With GGA-PBEsol, we obtain for monoclinic PbAg4SiS6 (Cm, No. 8) a G_Hill of 12.28 GPa, a Hill-averaged Young's modulus of 34.41 GPa, an ω_max(Γ) of the simulation cell of 511.5 1/cm, a ΔE_mix vs. Cmc21 Ag2PbS3 and Cmc21 Ag2SiS3 of 3.551 meV atom⁻¹, a VRH Poisson's ratio of 0.401 and a vL (polycrystal) of 3.748 km s⁻¹.
Calculations on tetragonal AgLuSr2F8 (I4/mmm, No. 139) with PET-MAD-S 1.6+D3(BJ) (machine-learned potential) yield a G_Hill of 37.39 GPa, a Hill-averaged Young's modulus of 97.59 GPa, an elastic constant C11 of 128.8 GPa, an elastic constant C12 of 62.04 GPa, an elastic constant C13 of 52.89 GPa and an elastic constant C33 of 158.4 GPa.
Calculations on tetragonal CdNaCsSe2 (I-4m2, No. 119) with PET-OMAD-S (machine-learned potential) yield a G_Hill of 11.98 GPa, a Hill-averaged Young's modulus of 30.16 GPa, an elastic constant C11 of 45.61 GPa, an elastic constant C12 of 12.41 GPa, an elastic constant C13 of 10.99 GPa and an elastic constant C33 of 30.85 GPa.
With GGA-PBEsol, we obtain for tetragonal TlCuSe2 (I-42d, No. 122) a G_Hill of 18.92 GPa, a Hill-averaged Young's modulus of 51.06 GPa, an elastic constant C11 of 70.39 GPa, an elastic constant C12 of 49.52 GPa, an elastic constant C13 of 48.97 GPa and an elastic constant C33 of 71.59 GPa.
Calculations on rhombohedral SrLi2Rb2P2 (R-3m, No. 166) with MACE-MPA-0 (machine-learned potential) yield a G_Hill of 8.04 GPa, a Hill-averaged Young's modulus of 21.40 GPa, an elastic constant C11 of 51.39 GPa, an elastic constant C12 of 14.01 GPa, an elastic constant C13 of 12.08 GPa and an elastic constant C33 of 24.36 GPa.
With GGA-PBEsol, we obtain for HgZnSe2 (Pmc21) a G_Hill of 19.30 GPa, a Hill-averaged Young's modulus of 51.97 GPa, a VRH Poisson's ratio of 0.347, a vL (polycrystal) of 3.445 km s⁻¹, a transverse acoustic velocity vT in polycrystalline form of 1.669 km s⁻¹ and a θD from the mean sound velocity of 189.9 K.
With PET-MAD-S 1.6 (machine-learned potential), we obtain for monoclinic SnHgCu2S3Te (Cm, No. 8) a G_Hill of 21.17 GPa, a Hill-averaged Young's modulus of 56.95 GPa, an ω_max(Γ) of the simulation cell of 313.1 1/cm, a VRH Poisson's ratio of 0.345, a vL (polycrystal) of 3.877 km s⁻¹ and a transverse acoustic velocity vT in polycrystalline form of 1.885 km s⁻¹.
Calculations on beta-Y2Si2O7 (C2/m) with r²SCAN yield a G_Hill of 62.61 GPa, a Hill-averaged Young's modulus of 164.7 GPa, a VRH Poisson's ratio of 0.315, a vL (polycrystal) of 7.616 km s⁻¹, a transverse acoustic velocity vT in polycrystalline form of 3.954 km s⁻¹ and a θD from the mean sound velocity of 559.7 K. Measurements on Y2Si2O7 (C2/m) find a shear modulus of 65 GPa, a Young's modulus of 188 GPa (beta (type C), ceramic, 300 K, nanoindentation) and a Poisson's ratio of 0.32.
Calculations on orthorhombic CaPb3Te4 (Cmmm, No. 65) with PET-MAD-S 1.6 (machine-learned potential) yield a G_Hill of 21.31 GPa, a Hill-averaged Young's modulus of 54.12 GPa, a VRH Poisson's ratio of 0.270, a vL (polycrystal) of 3.094 km s⁻¹, a transverse acoustic velocity vT in polycrystalline form of 1.738 km s⁻¹ and a θD from the mean sound velocity of 176.9 K.
With SevenNet-0 (machine-learned potential), we obtain for rhombohedral CdAu2Sr (R-3m, No. 166) a G_Hill of 15.00 GPa, a Hill-averaged Young's modulus of 41.12 GPa, an elastic constant C11 of 84.98 GPa, an elastic constant C12 of 53.42 GPa, an elastic constant C13 of 38.06 GPa and an elastic constant C33 of 61.30 GPa.
With PET-MAD-S 1.6 (machine-learned potential), we obtain for rhombohedral Li2CsAsBr6 (R-3, No. 148) a G_Hill of 7.16 GPa, a Hill-averaged Young's modulus of 18.36 GPa, an elastic constant C11 of 30.72 GPa, an elastic constant C12 of 8.61 GPa, an elastic constant C13 of 6.96 GPa and an elastic constant C33 of 21.96 GPa.
Calculations on cubic Y3MgO (Pm-3m, No. 221) with GGA-PBEsol yield a G_Hill of 50.50 GPa, a Hill-averaged Young's modulus of 123.3 GPa, an elastic constant C11 of 133.6 GPa, an elastic constant C12 of 43.61 GPa, an elastic constant C44 of 54.54 GPa and a VRH Poisson's ratio of 0.221.
Calculations on Li2Al2SSe3 (C2) with PET-OMAD-S (machine-learned potential) yield a G_Hill of 17.86 GPa, a Hill-averaged Young's modulus of 46.66 GPa, a VRH Poisson's ratio of 0.306, a vL (polycrystal) of 4.486 km s⁻¹, a transverse acoustic velocity vT in polycrystalline form of 2.371 km s⁻¹ and a θD from the mean sound velocity of 281.6 K.
Calculations on orthorhombic NbMo2HfN4 (Pmm2, No. 25) with PET-OMat-S (machine-learned potential) yield a G_Hill of 148.3 GPa, a Hill-averaged Young's modulus of 383.1 GPa, a VRH Poisson's ratio of 0.292, a vL (polycrystal) of 7.054 km s⁻¹, a transverse acoustic velocity vT in polycrystalline form of 3.826 km s⁻¹ and a θD from the mean sound velocity of 577.8 K.
Calculations on rhombohedral BiNa2LiCl6 (R3, No. 146) with GGA-PBEsol yield a G_Hill of 8.43 GPa, a Hill-averaged Young's modulus of 22.60 GPa, an elastic constant C11 of 36.38 GPa, an elastic constant C12 of 19.35 GPa and an elastic constant C13 of 17.34 GPa.
With GGA-PBEsol, we obtain for monoclinic LuFCl2 (C2/c, No. 15) a G_Hill of 25.29 GPa, a Hill-averaged Young's modulus of 67.43 GPa, a VRH Poisson's ratio of 0.333, a vL (polycrystal) of 4.186 km s⁻¹ and a transverse acoustic velocity vT in polycrystalline form of 2.095 km s⁻¹.
With PET-OMAD-S (machine-learned potential), we obtain for hexagonal Re9C2N (P-62m, No. 189) a G_Hill of 213.8 GPa, a Hill-averaged Young's modulus of 541.4 GPa, an ω_max(Γ) of the simulation cell of 678.6 1/cm, a ΔE_mix vs. P-6m2 Re3N and P-6m2 Re3C of -12.11 meV atom⁻¹, a VRH Poisson's ratio of 0.266 and a vL (polycrystal) of 5.863 km s⁻¹.
With PET-MAD-S 1.6 (machine-learned potential), we obtain for rhombohedral Al3InSc4N8 (R3m, No. 160) a G_Hill of 157.4 GPa, a Hill-averaged Young's modulus of 382.0 GPa, an elastic constant C11 of 443.5 GPa, an elastic constant C12 of 132.3 GPa, an elastic constant C13 of 87.42 GPa and an elastic constant C33 of 499.8 GPa.
With PET-OMat-S+D3(BJ) (machine-learned potential), we obtain for tetragonal GeSi4C4Sn (I-4, No. 82) a G_Hill of 122.2 GPa, a Hill-averaged Young's modulus of 291.4 GPa, an elastic constant C11 of 291.7 GPa, an elastic constant C12 of 77.70 GPa, an elastic constant C13 of 102.2 GPa and an elastic constant C33 of 273.7 GPa.
With PET-OMAD-S (machine-learned potential), we obtain for SnSiGe2 (P-4m2) a G_Hill of 28.39 GPa, a Hill-averaged Young's modulus of 73.53 GPa, an elastic constant C11 of 103.9 GPa, an elastic constant C12 of 30.36 GPa, an elastic constant C13 of 45.93 GPa and an elastic constant C33 of 85.96 GPa.
Calculations on trigonal Bi2CaO6 (P-31m, No. 162) with GGA-PBEsol yield a G_Hill of 40.48 GPa, a Hill-averaged Young's modulus of 105.0 GPa, an elastic constant C11 of 188.7 GPa, an elastic constant C12 of 98.56 GPa and an elastic constant C13 of 51.85 GPa.
Calculations on orthorhombic Zn5S3Te2 (Imm2, No. 44) with PET-OMat-S (machine-learned potential) yield a G_Hill of 28.27 GPa, a Hill-averaged Young's modulus of 72.07 GPa, a VRH Poisson's ratio of 0.275, a vL (polycrystal) of 4.368 km s⁻¹, a transverse acoustic velocity vT in polycrystalline form of 2.434 km s⁻¹ and a θD from the mean sound velocity of 281.3 K.
With PET-OMat-S (machine-learned potential), we obtain for tetragonal BiHf2Sc2Sb (I4mm, No. 107) a G_Hill of 30.87 GPa, a Hill-averaged Young's modulus of 82.31 GPa, an elastic constant C11 of 111.6 GPa, an elastic constant C12 of 72.06 GPa, an elastic constant C13 of 58.33 GPa and an elastic constant C33 of 140.8 GPa.
With Stillinger-Weber (force field), we obtain for orthorhombic Zn3SSeTe (Imm2, No. 44) a G_Hill of 34.41 GPa, a Hill-averaged Young's modulus of 91.11 GPa, a VRH Poisson's ratio of 0.324, a vL (polycrystal) of 5.118 km s⁻¹, a transverse acoustic velocity vT in polycrystalline form of 2.611 km s⁻¹ and a θD from the mean sound velocity of 302.6 K.